DFT results

[DFT (PBEsol)] CaMgSi [P63mc]: in-plane ρλ product = 94.28 10⁻¹⁶ Ω m², ρ × λ parallel to the c axis = 116.4 10⁻¹⁶ Ω m², VRH Poisson's ratio = 0.180, longitudinal sound speed in the polycrystalline material = 6.623 km s⁻¹, transverse sound velocity vt of the polycrystalline aggregate = 4.139 km s⁻¹, Debye temperature ΘD from the average sound velocity = 483.2 K
[r2SCAN meta-GGA] rhombohedral Al₃NiMo₂ [R-3m, no. 166]: ρ_calc = 6.681 g/cm^3, ⟨dNN⟩ = 2.495 Å, lattice parameter a = 5.019 Å, c-axis length = 11.33 Å, ⟨dNN⟩ (Mo site, 16-fold coordination) = 2.899 Å
[DFT (PBEsol)] monoclinic Cu₂SiS₃ [Cc, no. 9]: min. optical phonon freq. at Γ (imag. as negative) = 68.95 cm^-1
[AM05] ScNbCo4 [F-43m], +2% biaxial strain in the (110) plane, other dimensions held: calculated band gap = 0.00 eV
[r2SCAN meta-GGA] hexagonal KCl [P6₃/mmc, no. 194] (remark: without LO-TO splitting): top zone-centre optical mode = 162 cm^-1 [experimental value: KCl (Fm-3m): highest zone-centre phonon 145.4 cm⁻¹]
[GFN1-xTB (tight binding)] monoclinic PbSi₃Ge₄ [Pm, no. 6]: bulk elastic modulus = 67 GPa
[DFT (PBEsol)] tetragonal CuSbAs₂ [I-42d, no. 122]: stiffness matrix element C33 = 94.64 GPa, stiffness matrix element C44 = 33.40 GPa, VRH Poisson's ratio = 0.328, longitudinal sound speed in the polycrystalline material = 4.220 km s⁻¹, transverse sound velocity vt of the polycrystalline aggregate = 2.137 km s⁻¹, Debye temperature ΘD from the average sound velocity = 247.8 K
[PET-MAD-S 1.6 (machine-learned potential)] Ga2Al3N5 [I4/mmm], +1.2% shear strain between [110] and [001]: orientation-averaged phonon thermal conductivity at 300 K = 17.66 W m-1 K-1, κL (⊥ c, 300 K) = 19.41 W m-1 K-1, lattice thermal conductivity (κxx + κyy + κzz)/3 at 300 K with one isotope per element = 17.74 W m-1 K-1
[AM05] RbO2Cl [Cmcm]: volume per atom = 21.3 Å³/atom
[HSE06 hybrid DFT] ilmenite-type SnMgO₃ [R-3, no. 148]: lattice parameter a = 5.256 Å, c-axis length = 14.11 Å, ρ_calc = 5.639 g/cm^3, ⟨dNN⟩ = 2.033 Å [experimental value: a = 5.234 Å (rhombohedral)]
[DFT (PBEsol)] InAlN2 [R3m]: min. optical phonon freq. at Γ (imag. as negative) = 139.0 cm^-1, orientation-averaged phonon thermal conductivity at 300 K = 80.94 W m-1 K-1, κL (⊥ c, 300 K) = 90.14 W m-1 K-1, lattice thermal conductivity parallel to c (300 K) = 62.55 W m-1 K-1, lattice thermal conductivity (κxx + κyy + κzz)/3 at 300 K with one isotope per element = 81.83 W m-1 K-1
[DFT-LDA] HfPdAgAl [F-43m], at 5 GPa (remark: without LO-TO splitting): top zone-centre optical mode = 246 cm^-1
[rev-vdW-DF2] hexagonal SiC [P-6m2, no. 187], [0001] axis strained uniaxially by -3%: energy difference ΔE with respect to the unstrained lattice = 1.568 meV/atom, tension-positive uniaxial stress = -1.110 GPa
[DFT (PBEsol)] orthorhombic Tl₂H₂I₃Br [Fmm2, no. 42]: min. optical phonon freq. at Γ (imag. as negative) = 19.68 cm^-1
[BEEF-vdW] Ti3S2Se4 [P3m1], +1% biaxial strain in the (0001) plane: volume per atom = 23.4 Å³/atom
[r2SCAN meta-GGA] HfNiSi4 [R-3m]: ΔHf = -0.35 eV atom⁻¹
[DFT (PBEsol)] tetragonal InAu₂Pt [P4/mmm, no. 123]: lattice parameter a = 4.069 Å, c-axis length = 4.137 Å, ρ_calc = 17.06 g/cm^3, ⟨dNN⟩ = 2.877 Å
[DFT (PBEsol)] tetragonal CdAg₂Se₄ [I4₁/a, no. 88], at a pressure of 6 GPa: volume per atom = 20.1 Å³/atom
[PBEsol+SOC] tetragonal Pd₃Co [P4/mmm, no. 123], biaxially strained by -2% in the (001) plane: density of states N(E) averaged over approximately EF ± 0.2 eV = 1.012 states/eV per atom, highest spin magnetic moment among all atomic sites = 1.973 μ_B, maximum magnitude of the site-projected orbital moment = 0.099 μ_B [experimental value: unstrained Pd3Co (alloy, Fm-3m): ordered moment 2 μB (for Co, neutron diffuse scattering)]
[r2SCAN+SOC] Ba2LaZrO6 [C2/m], at 12 GPa: density of states N(E) averaged over approximately EF ± 0.2 eV = 0.687 states/eV per atom
[PET-OMAD-S (machine-learned potential)] orthorhombic AgYPbS₂Se [Cmcm, no. 63]: volume per atom = 23.0 Å³/atom
[r2SCAN meta-GGA] rhombohedral Mg₅Cd₂S₇ [R3m, no. 160]: ΔHf = -1.42 eV atom⁻¹
[SevenNet-l3i5 (machine-learned potential)] SnPb2Se3 [P-3m1]: ΔHf = -0.52 eV atom⁻¹
[HSE06 hybrid DFT] Y2RhCdAl4 [Amm2]: calculated band gap = 0.00 eV